Crystal; Space group; Functional; Volume [Å³/atom]; experiment
Sn2Au; C2/c, #15; PBEsol; 23.2; Sn2Au (Pbca): volume = 23.72 Å³/atom (diffraction)